| crystal | space group | system | functional | remark | result | lab value |
|---|---|---|---|---|---|---|
| Pb3Bi2S6 | Cmcm | - | rev-vdW-DF2 | - | elastic constant C33 91.1 GPa; elastic constant C44 3.4 GPa; elastic constant C66 38.9 GPa | - |
| EuB6 | No. 221 | - | BLYP | - | formation energy -0.51 eV per atom | - |
| ZrSnS3 | No. 62 | - | hybrid DFT (HSE06) | - | calculated band gap 1.72 eV | band gap 1.16 eV (powder, optical measurement) |
| MgAl2O4 spinel | No. 227 | - | vdW-DF3-opt2 | - | isotropic shear modulus 100 GPa; isotropic Young's modulus 255 GPa; isotropic Poisson's ratio 0.274; elastic constant C11 266 GPa; elastic constant C12 150 GPa; elastic constant C13 150 GPa | shear modulus 108 GPa, Young's modulus 240 GPa (spinel, ceramic, sintered, about 5% porosity), Poisson's ratio 0.268 (cubic, polycrystal, 293 K), C11 279 GPa (cubic, single crystal), C12 153 GPa (cubic, single crystal) |
| KNb3O8 | No. 63 | - | PBE0 | the highest polar mode's | TO phonon at Γ 1024 cm⁻¹ | - |
| Sm4GaSbS9 | No. 41 | - | DFT (PBEsol) | - | volume 22.1 Å³ per atom | volume 22.52 Å³/atom (293 K, diffraction) |
| B1 RbF | - | based on the r2SCAN crystal structure | evGW0 | - | calculated least direct gap 10.52 eV | band gap 10.3 eV (rock salt, mostly low-temperature values) |
| A15 Mo3Si | - | - | AM05 | - | volume 14.3 Å³ per atom | volume 14.58 Å³/atom (diffraction) |
| Th2S3 | Pnma | - | optB86b-vdW | - | volume 23.0 Å³ per atom | volume 23.61 Å³/atom (diffraction) |
| Na3MoO4Cl | No. 129 | - | hybrid DFT (HSE06) | - | formation energy -2.05 eV per atom | - |
| zinc-blende InP | F-43m | - | vdW-DF2 | without LO-TO splitting | highest zone-center phonon 263 cm⁻¹ | highest zone-centre phonon 306.9 cm⁻¹ (zinc blende (B3), confocal micro-Raman) |
| eta-AuSn4 | Ccce | - | OFR2 | - | volume 24.8 Å³ per atom | AuSn4 (Aea2): volume 24.84 Å³/atom (diffraction) |
| CeRhAs | No. 62 | - | PBE0 | - | volume 21.3 Å³ per atom | volume 19.92 Å³/atom (diffraction) |
| red bronze KMo3O9 | C2/m | - | rVV10 | - | spin moment of Mo 0.00 μB | - |
| C15 HfCo2 | - | - | PBE0 | - | formation energy -0.18 eV per atom | formation enthalpy -118.2 kJ/mol (298 K, direct synthesis calorimetry) |
| BaMnF4 | No. 36 | - | LAK | - | volume 16.0 Å³ per atom | volume 15.93 Å³/atom (245 K, diffraction) |
| Rb3Ta2AsS11 | No. 9 | - | RPBE | it relaxed far from the starting structure | lattice constant a 14.950 Å; lattice constant b 14.624 Å; lattice constant c 10.433 Å; cell angle β 97.83 degrees | - |
| xenotime YPO4 | I41/amd | - | DFT (r2SCAN) | - | lattice constant a 6.900 Å; lattice constant c 6.028 Å | a = 6.885, c = 5.982 Å |
| rock-salt LiBr | No. 225 | - | HSEsol | - | volume 19.8 Å³ per atom | volume 20.81 Å³/atom (diffraction) |
| tetragonal Mn2Sb | - | - | optB86b-vdW | - | volume 16.0 Å³ per atom | volume 18.17 Å³/atom (diffraction) |
| Na2Ta4O11 | No. 167 | - | revPBE | - | formation energy -2.59 eV per atom | - |
| Na2Zn3(SeO3)4 | No. 15 | based on the r2SCAN crystal structure | PBE0 | - | calculated band gap 5.87 eV | - |
| FeGe2 | No. 140 | - | BLYP | - | spin moment of Fe 1.68 μB | ordered moment 1.2 μB (tetragonal Al2Cu type, for Fe) |
| Ni2Si | No. 62 | - | RPBE | - | volume 11.3 Å³ per atom | volume 10.87 Å³/atom (diffraction) |